Crystal  Space group  Case  Functional  Calculated bandgap energy [eV]  measured
Ti2CoNi2Si4  P3m1  (11-20) surface, 7.7 Å film  r2SCAN+rVV10  0.00  -
RbYIn<sub>2</sub>I<sub>6</sub>  #146  -  hybrid DFT (HSE06)  3.29  -
PbHfO<sub>3</sub>  #11  -  hybrid DFT (HSE06)  3.41  PbHfO3 (perovskite, Pbam): band gap 3.4 eV (optical measurement)
(0001) Ir<sub>2</sub>Rh surface  #164  13.2 Å slab  hybrid DFT (HSE06)  0.00  -
(110) Fe<sub>3</sub>CoPt<sub>4</sub> surface  #123  7.6 Å slab  hybrid DFT (HSE06)  0.00  -
Sc3Cu3SiGe2  P-62m  (10-10) surface, 22.2 Å film  DFT (LDA)  0.00  -
Y3Co2Sn3  C2/m  (010) surface, 4.3 Å film  hybrid DFT (HSE06)  0.00  -
Sc6TeO12  R-3  (11-20) surface, 9.2 Å film  N12-SX  4.66  -
(100) Sr<sub>2</sub>IrO<sub>3</sub> surface  #71  3.6 Å slab  HSEsol  0.00  -
TlOCl  #59  -  r2SCAN+rVV10  1.08  -
CaCu<sub>3</sub>SiGe<sub>3</sub>O<sub>12</sub>  #148  -  DFT (PBEsol)  0.91  -
TlAu3O6  C2/m  -  rVV10  0.82  -
U2Rh2In  P4/mbm  (100) surface, 11.3 Å film  DFT (PBEsol)  0.00  bulk U2Rh2In (P4/mbm): band gap 0 eV (a metal, no gap)
Mo2Sb3  C2/m  (100) surface, 11.8 Å film  r2SCAN+SOC  0.00  -
V<sub>4</sub>Pt<sub>5</sub>Au  #123  -  hybrid DFT (HSE06)  0.00  -
(100) ordered Cs<sub>0.5</sub>Rb<sub>0.5</sub>SbS<sub>2</sub> surface  #5  7.9 Å slab  HSEsol  2.74  -
Nb<sub>2</sub>SnTe<sub>6</sub>  #12  -  hybrid DFT (HSE06)  0.00  -
ZnSiO<sub>3</sub>  #30  -  GW (G₀W₀@PBEsol)  4.86  -
V<sub>5</sub>MoMn<sub>4</sub>  #123  -  HISS  0.00  -
monoclinic CsSnCl<sub>3</sub>  #14  -  hybrid DFT (HSE06)  3.28  optical gap 3.33 eV (at room temperature, by UV-visible absorption spectroscopy, on a powder)
Ca2RuZn6  P-3m1  (0001) surface, 5.8 Å film  DFT (PBEsol)  0.00  -
TaVGe  #62  -  hybrid DFT (HSE06)  0.00  -
Ca3Mg2Ga4  C2/m  -  DFT (LDA)  0.00  -
BaFeSi<sub>3</sub>  -  thin (100)-oriented layer, thickness t ≈ 8 Å (ordered-cell indices), Cu substitution at the outermost Fe sites  DFT (LDA)  0.00  -